Computed values

At the HSE06 level, Pb2SnS3 (lead tin sulfide) [Imm2, No. 44] shows a computed Eg^dir of 0.38 eV, a computed band gap including spin-orbit coupling of 0.06 eV and a computed minimum vertical band gap in the presence of SOC of 0.06 eV.
At the HSE06 level, K2Tb2ZrSe6 (potassium terbium zirconium selenide) [C2/m, No. 12] (remark: 4f levels left out) shows a computed Eg^dir of 2.67 eV.
At the HSE06 level, LuYO3 (lutetium yttrium oxide) [P63/mmc, No. 194] shows a computed Eg^dir of 4.81 eV and a computed band gap including spin-orbit coupling of 4.72 eV.
At the HSE06 level, O8Se2TlY [C2/m, No. 12] shows a computed Eg^dir of 5.75 eV, a computed band gap including spin-orbit coupling of 5.49 eV and a computed minimum vertical band gap in the presence of SOC of 5.69 eV.
According to HSE06, BaFS2Sc [P4/mmm, No. 123] has a computed Eg^dir of 2.64 eV and a computed band gap including spin-orbit coupling of 2.26 eV.
At the GW (G0W0@r2SCAN) level, ordered Sr0.2Ca0.8O [C2/m, No. 12] shows a computed Eg^dir of 6.64 eV, a quasiparticle weight at the valence band maximum of 0.77, a Z(CBM) of 0.85, a computed band gap including spin-orbit coupling of 6.28 eV and a computed minimum vertical band gap in the presence of SOC of 6.62 eV.
At the HSE06 level, Na2PdNpO6 (sodium palladium neptunium oxide) [R-3, No. 148] shows a computed Eg^dir of 2.63 eV.
According to HSE06, NaBeAs (sodium beryllium arsenide) [P63/mmc, No. 194] has a computed Eg^dir of 2.17 eV and a computed band gap including spin-orbit coupling of 1.89 eV.
According to r2SCAN+rVV10, Cs2RbHg2Br7 (cesium rubidium mercury bromide) [I4/mmm, No. 139] has a computed Eg^dir of 1.22 eV and a computed band gap including spin-orbit coupling of 0.23 eV.
At the HSE06 level, KPrF4 (potassium praseodymium fluoride) [Pnma, No. 62] (remark: 4f levels left out) shows a computed Eg^dir of 9.47 eV.
Experiment gives C18H12N2O2 (P-1) an optical gap of 2.1 eV (film, UV-Vis absorption onset). At the r2SCAN+rVV10 level, C18H12N2O2 [P-1] shows a computed Eg^dir of 1.31 eV.
According to HSE06, K2Mg[B6O7(OH)6]2·4H2O [P-1, No. 2] has a computed Eg^dir of 7.47 eV and a computed band gap including spin-orbit coupling of 7.47 eV.
At the HSE06 level, C15H13N5O [P-1, No. 2] shows a computed Eg^dir of 4.87 eV and a computed band gap including spin-orbit coupling of 4.85 eV.
According to HSE06, Cs3BaNi2F9 (cesium barium nickel fluoride) [P-3m1, No. 164] has a computed Eg^dir of 6.44 eV.
At the HSE06 level, Cs2Cu2HfSe4 [C222] shows a computed Eg^dir of 3.02 eV, a computed band gap including spin-orbit coupling of 2.68 eV and a computed minimum vertical band gap in the presence of SOC of 3.01 eV.
According to HSE06, Rb2SrZn2Se4 (rubidium strontium zinc selenide) [C2/m, No. 12] has a computed Eg^dir of 2.73 eV and a computed band gap including spin-orbit coupling of 2.62 eV.
At the r2SCAN+rVV10 level, C16H15IN2 [P-1, No. 2] shows a computed Eg^dir of 1.96 eV and a computed band gap including spin-orbit coupling of 1.87 eV.
According to HSE06, BiSc2NpO8 (bismuth scandium neptunium oxide) [Cmmm, No. 65] has a computed Eg^dir of 1.12 eV.
According to HSE06, C19H15NO4 [P-1, No. 2] has a computed Eg^dir of 3.68 eV and a computed band gap including spin-orbit coupling of 3.68 eV.
At the HSE06 level, Fr2EuAgBr6 (francium europium silver bromide) [Fm-3m, No. 225] shows a computed Eg^dir of 0.69 eV.
At the HSE06 level, Cs2Sr2NpS6 [C2/m] shows a computed Eg^dir of 1.80 eV.
At the HSE06 level, RbZnSb (rubidium zinc antimonide) [P-6m2, No. 187] shows a computed Eg^dir of 1.30 eV, a computed band gap including spin-orbit coupling of 0.97 eV and a computed minimum vertical band gap in the presence of SOC of 1.09 eV.
According to HSE06, CsSr2Cl5 (cesium strontium chloride) [Immm, No. 71] has a computed Eg^dir of 6.20 eV and a computed band gap including spin-orbit coupling of 6.19 eV.
According to HSE06, ZnVO3 (zinc vanadium oxide) [Cmcm, No. 63] has a computed Eg^dir of 4.03 eV.